r2SCAN gives Ga₂NbTi₃ (P4/mmm) a heat of formation of -0.36 eV per atom.
r2SCAN predicts that Ga₂La₈Si (C2/m) has a bare Drude plasma energy of 2.15 eV, a lowest of the three principal unscreened plasma energies of 2.02 eV, a ħω of the lowest plasmon of 11.75 eV, a −ε1/ε2 at 633 nm of 0.26, a solar absorptance αs (opaque) of 36 % and a luminous transmittance T_lum for a 10 nm thin film of 19 %.
r2SCAN predicts that TaLiTe₃O₁₂ (P1) has a CBM effective mass of 0.79 m_e.
r2SCAN predicts that ZnAg₂Ba₄ (I4/mmm) (remark: metallic, and in good metals electrons carry most of the heat) has a ratio of bulk modulus to shear modulus of 1.96, a speed of sound (longitudinal) of 2.57 km s⁻¹, a shear wave velocity of 1.42 km s⁻¹, a mean sound speed of 1.58 km s⁻¹, a θ_Debye of 139 K and a minimum lattice thermal conductivity κ_min of 0.26 W m-1 K-1.
r2SCAN+rVV10 gives Mg2CdTe3 (Cc) a stiffness coefficient c46 of -5.2 GPa.
r2SCAN predicts that Bi₂PrLi₃ (P-3m1) has a V/N of 24.0 Å³ per atom. In the lab, it shows a volume of 23.38 Å³/atom (200 K, diffraction).
r2SCAN gives Sc₃CaSe₄ (Cmmm) a Ca 3d PDOS at EF (states/eV/Ca atom) of 0.27, a Sc 3d PDOS at EF (states/eV/Sc atom) of 1.30 and a Se 4p PDOS at EF (states/eV/Se atom) of 0.062.
r2SCAN+rVV10 gives C₁₆H₂₀N₁₀O₈Zn (P-1) an average volume of zinc atoms by Bader partitioning of 8.9 Å3, an average volume of carbon atoms by Bader partitioning of 8.9 Å3, an average volume of oxygen atoms by Bader partitioning of 17.7 Å3, an average volume of nitrogen atoms by Bader partitioning of 13.3 Å3 and an average volume of hydrogen atoms by Bader partitioning of 4.3 Å3.
r2SCAN+rVV10 shifted to the HSE06 gap predicts that RaTl₂O₂ (R-3m) has a refractive index perpendicular to the c axis at 589 nm of 2.83 and an index of refraction along c at a wavelength of 589 nm of 3.02.
r2SCAN predicts that Pt₉Nb₂Mg (P4/mmm) has a bare Drude plasma energy of 2.11 eV, a lowest of the three principal unscreened plasma energies of 2.02 eV, a solar absorptance αs (opaque) of 40 %, a luminous transmittance T_lum for a 10 nm thin film of 11 %, a hyperbolic spectral bandwidth Δ(ħω) of 0.00 eV and an absorptive part ε2 of the interband dielectric function averaged from 800 to 2500 nm of 36.
r2SCAN shifted to the HSE06 gap + spin-orbit coupling gives BiRuSb (P2₁/c) a theoretical absorption onset relative to the band gap of 0.32 eV, a direct-transition absorption onset at α = 10 × 10⁴ cm⁻¹ of 0.98 eV, a coefficient of direct absorption for 589 nm light of 34 per μm and a maximum theoretical PV efficiency for a 0.5-micrometer-thick absorber (direct absorption only) of 9.8 %.
r2SCAN+rVV10 predicts that Bi2Cu2InO4Te2 (I4/mmm) has a D_calc of 8.37 g/cm3.
r2SCAN shifted to the HSE06 gap + spin-orbit coupling gives BiSrF₅ (C2/c) a static refractive index n(0) of 1.72, an ε∞ of 2.95, a refractive index at a wavelength of 589 nm of 1.75, a Δn (long-wavelength limit) of 0.031, a birefringence at 589 nm of 0.031 and a V-number of 37.
r2SCAN+rVV10 shifted to the HSE06 gap predicts that Ba2TeS (R-3m) has a theoretical absorption onset relative to the band gap of 0.37 eV, a direct-transition absorption onset at α = 10 × 10⁴ cm⁻¹ of 3.02 eV, a coefficient of direct absorption for 589 nm light of 0.00 per μm and a maximum theoretical PV efficiency for a 0.5-micrometer-thick absorber (direct absorption only) of 7.3 %.
r2SCAN predicts that Ba5Ga6 (P63/mcm) has a V/N of 34.6 Å³ per atom.
r2SCAN predicts that CaBaSi₂ (Pmc2₁) has a CIELAB lightness L* of 68, an a* value of 9, a colour coordinate b* of -5 and a chroma C* of 10.